Computed values

formula, space group, system, method, remark, result, experimental value
N₂SnSr, "I4̄2d, No. 122", -, rSCAN, -, volume 17.0 Å³ per atom, -
PdNi2Al, P4/mmm, at 5 GPa, PET-OMat-S (machine-learned potential), -, volume 12.2 Å³ per atom, -
MgSc2GeO6, R-3, on the lattice of MgY2GeO6, AM05, -, calculated band gap 4.35 eV, -
BaH₃ISr, "C2/m, No. 12", fixed BaSrH₃Br cell, PBEsol, without LO-TO splitting, highest zone-center phonon frequency 1004 cm⁻¹, -
BrF₂K, "C2/m, No. 12", -, PBEsol, -, highest zone-centre vibration of the computed cell 459.4 cm⁻¹, -
ordered PbS₀.₂₅Se₀.₇₅, "R3̄m, No. 166", -, PBEsol, -, formation energy -0.54 eV per atom, -
BaCa8AsP5, P1, -, PBEsol, -, mean electronic relative permittivity 7.401; long-wavelength refractive index (mean over directions) 2.720, -
CsHg2GaSe4, I222, -, r2SCAN, -, lowest optical phonon at the zone centre (negative if imaginary) 19.82 cm⁻¹; mean electronic relative permittivity 5.230; long-wavelength refractive index (mean over directions) 2.287, -
Hf₆N₂O, "P3̄1m, No. 162", at p = 5 GPa, r2SCAN+rVV10, -, volume 14.8 Å³ per atom, -
hexagonal Ga₂S₃, "P6₁, No. 169", "(0001) plane strained biaxially by +2%, remaining dimensions unchanged", r2SCAN, -, static dielectric constant 9.3, "unstrained Ga2S3 (γ, F-43m): static permittivity = 7.5 (298 K, infrared reflectivity)"
fluorite-type ErH₂, -, ε_biax = -2% in the (110) plane, r2SCAN, -, "density of states within about 0.2 eV of the Fermi level 0.661 states/eV per atom; mean Fermi velocity 2.053 10⁵ m/s; spin polarisation near the Fermi level -68.23 %; largest spin moment on one atom 2.807 μB; energy relative to the unstrained cell -197.9 meV/atom; mean in-plane stress, positive in tension -3.213 GPa", "unstrained ErH2 (Fm-3m): ordered moment = 2.75 μB (powder, for Er, 166Er Mössbauer hyperfine field)"
AlAsNi₅, "P4/mmm, No. 123", -, optB86b-vdW, -, formation energy -0.38 eV per atom, -